First-principles data

[PET-MAD-S 1.6 (machine-learned potential)] CoIr₂Si₆ (cobalt iridium silicide) in P3̄m1, no. 164, uniaxial [11̄00] strain of -2%: atomic volume = 14 Å^3/atom
[PW91] NaBiHf2O6 in P4mm: calculated lowest direct bandgap = 2.812 eV
[r2SCAN+D3(BJ)] H₂TeO₄ (metatelluric acid) in P2₁2₁2₁, no. 19: density ρ = 4.194 g cm⁻³, mean nearest-neighbour (NN) spacing = 1.325 angstrom, a = 4.646 angstrom, cell length b = 7.692 angstrom, c-axis length = 8.580 angstrom, average distance from the Te site to its 4 nearest neighbors = 1.861 angstrom
[PBE] antifluorite dilithium selenide: calculated electronic band gap = 3.0 eV
[MACE-MPA-0 (machine-learned potential)] LiSr₄Mg intermetallic in I422, no. 97, (100)-plane biaxial strain: +3%: atomic volume = 45 Å^3/atom
[PBEsol] In2Ga2AlN5 in R-3m: CBM effective mass = 0.26 m_e
[HSEsol] cubic perovskite PbSnO3 in Pm-3m: calculated electronic band gap = 3.1 eV; vs observed: PbSnO3 (Fd-3m): band gap = 2.8 eV (powder, UV-vis diffuse reflectance)
[PBEsol] Sr2TiSnO6 in I4/m, -1.5% biaxial strain in the (100) plane: atomic volume = 12 Å^3/atom